DFT results

* SrIn<sub>12</sub>O<sub>19</sub> in P6<sub>3</sub>/mmc: HSE06 hybrid DFT calculated band gap 1.83 eV
* LuMoO<sub>4</sub> in P2/c: r2SCANh calculated band gap 1.26 eV
* AgCdAlTe<sub>3</sub> in Cm: HSE06 hybrid DFT calculated band gap 1.33 eV
* ordered Sr<sub>0.2</sub>Ca<sub>0.8</sub>O in I4/m: HSE06 hybrid DFT calculated band gap 5.17 eV
* Y<sub>6</sub>TeO<sub>12</sub> in R-3: HSE06 hybrid DFT calculated band gap 4.95 eV
* Ho<sub>6</sub>WO<sub>12</sub> in R-3: r2SCAN meta-GGA (remark: 4f levels left out) calculated band gap 3.43 eV
* wurtzite CdTe: HSE06 hybrid DFT calculated band gap 1.61 eV; vs expt.: CdTe (P63mc): band gap = 1.47 eV (film, UV-Vis absorption)
* ZrGeO4 in I41/a: an optimally tuned hybrid with spin-orbit coupling calculated band gap 6.42 eV
* chalcopyrite CdSiAs<sub>2</sub>: G0W0 with spin-orbit coupling calculated band gap 1.45 eV; vs expt.: band gap = 1.6 eV
* CoAl<sub>6</sub> in Cmcm: r2SCAN meta-GGA calculated band gap 0.00 eV
* InSiTe in R-3m: HSE06 hybrid DFT calculated band gap 0.91 eV
* La<sub>3</sub>Ga<sub>11</sub> in Immm: r2SCAN+rVV10 calculated band gap 0.00 eV
* Sc<sub>5</sub>SbTe<sub>4</sub> in I4/m: vdW-DF3-opt2 calculated band gap 0.00 eV
* KPt2Se3 in R-3m: HSE06 hybrid DFT calculated band gap 1.62 eV
* CuHg<sub>2</sub>GaS<sub>4</sub> in I-42m: HSE06 hybrid DFT calculated band gap 1.11 eV
* Ba<sub>3</sub>Ti<sub>2</sub>O<sub>7</sub> in I4/mmm: HSE06 hybrid DFT calculated band gap 3.39 eV